| Crystal | Space group | Functional | V/N [Å3/atom] | experimental value |
|---|---|---|---|---|
| CsYbCl3 | Pm-3m | r2SCAN+rVV10 | 30.8 | - |
| NaBa4Bi3O12 | Im-3m | r²SCAN | 15.7 | - |
| SrY2Si3O10 | P-1 | r²SCAN | 12.9 | volume = 12.83 Å³/atom (diffraction) |
| Mo3Te2Se4 | P3m1 | r2SCAN+rVV10 | 22.9 | - |
| LaCrO4(OH) | P21/c | r²SCAN | 13.1 | volume = 13.08 Å³/atom (diffraction) |
| MgGa2SnN4 | I-42m | r²SCAN | 12.6 | - |
| CaMgNiH4 | P213 | r²SCAN | 10.7 | - |
| trigonal Cs3Bi2Br9 | - | r2SCAN+rVV10 | 37.8 | volume = 38.79 Å³/atom (diffraction) |
| Ba3AgSbO6 | R-3c | r²SCAN | 16.8 | - |
| Cu2CdGeTe2S2 | C2 | r²SCAN | 23.9 | - |
| Mn2Mo3O8 | P63mc | r2SCAN+U | 11.5 | volume = 11.48 Å³/atom (293 K, diffraction) |
| BaCu3V2O8(OH)2 | C2/m | r²SCAN | 11.6 | volume = 11.64 Å³/atom (diffraction) |